compound & symmetry & case & method & remark & highest optical phonon frequency at Γ [1/cm] & measured \\
\hline
GeSn2N4 & P21/m & - & PET-OMat-S (machine-learned potential) & without LO-TO splitting & 807 & - \\
Sn2Ge3SiN8 & Cm, no. 8 & - & PET-OMAD-S (machine-learned potential) & without LO-TO splitting & 862 & - \\
K3TaNb2O9 & Cm, no. 8 & - & SevenNet-0 (machine-learned potential) & without LO-TO splitting & 841 & - \\
zinc-blende InP & F-43m & +2.4% shear strain between [110] and [001] & DFT (PBE) & without LO-TO splitting & 286 & InP (F-43m): highest zone-centre phonon = 304 cm⁻¹ (at room temperature, by Raman scattering, on a single crystal) \\
MgCd3S4 & Amm2 & - & DFT (PBE) & without LO-TO splitting & 314 & - \\
ordered Ga0.5Al0.5P & R3m, no. 160 & at 1.5 GPa & DFT (PBEsol) & without LO-TO splitting & 447 & - \\
KMgScN2 & P-4m2, no. 115 & +1.6% uniaxial strain along [001] & PBE+rVV10L & without LO-TO splitting & 492 & - \\
RuAl2 & I4/mmm & -0.5% biaxial strain in the (001) plane & MACE-MPA-0 (machine-learned potential) & without LO-TO splitting & 422 & - \\
ilmenite-type MgGeO3 & - & - & DFT (PBEsol) & without LO-TO splitting & 686 & highest zone-centre phonon = 722 cm⁻¹ (powder, Raman and infrared spectroscopy) \\
BiSeS & C2/m, no. 12 & - & PET-OMat-S+D3(BJ) (machine-learned potential) & without LO-TO splitting & 465 & - \\
LiPd & P-6m2, no. 187 & - & PET-OMAD-S (machine-learned potential) & without LO-TO splitting & 411 & - \\
cubic Laves phase CaPd2 & - & at 6 GPa & DFT (r2SCAN) & without LO-TO splitting & 281 & - \\